[GW (G0W0 from PBE)] SrNbNO2 (P4mm), +4.5% shear strain between [100] and [001]: computed smallest valence-to-conduction band gap at the same k-point = 3.295 eV [experimental value: unstrained SrNbNO2 (alloy, I4/mcm): band gap 1.9 eV (optical absorption edge)]
[DFT (PBEsol)] CaPdAl (P4/nmm): basal-plane resistivity due to electron-phonon scattering at 300 K = 9.995 micro-ohm cm, phonon-induced electrical resistivity in the c direction at 300 K = 40.55 micro-ohm cm, electron-phonon interaction constant lambda = 0.327, average distance an electron travels between collisions at 300 K = 9.509 nm
[HSE06 hybrid DFT] Mg2PbGeN4 (Pmn21): computed smallest valence-to-conduction band gap at the same k-point = 1.825 eV
[HSE06 hybrid DFT] MgScCu4 (F-43m), -1% uniaxial strain along [111]: computed energy band gap = 0.00 eV
[DFT (PBEsol)] Ga2AlP2As (I-4m2): average volume per atom = 21.0 Å³ per atom
[DFT (PBEsol)] Rb2LiTlCl6 (Fm-3m): static dielectric constant = 17.0
[SevenNet-l3i5 (machine-learned potential)] ordered Al0.5Ga0.5VO4 (C2/m): frequency of the lowest Γ-point optical mode (negative values denote imaginary frequencies) = 158.4 1/cm
[r2SCAN meta-GGA] ordered HfIn0.5Ga0.5 (P4/mmm): crystal density = 11.43 g/cc, mean distance to the closest neighbouring atom = 2.926 Å, unit-cell edge length a = 3.047 Å, c-axis lattice parameter = 8.476 Å, average Hf-site bond length (12 nearest neighbors) = 3.033 Å
[HSE06 hybrid DFT] La5TiAl2C2 (I4/mmm): K_0 = 68 GPa
[r2SCAN meta-GGA] MgTiCu4 (F-43m) (remark: without LO-TO splitting): top zone-centre optical mode = 340 1/cm
[HSE06 hybrid DFT] Lu2S (P63mc): computed energy band gap = 0.00 eV
[rVV10] ZrMoSe4 (Pmmn): K_0 = 44 GPa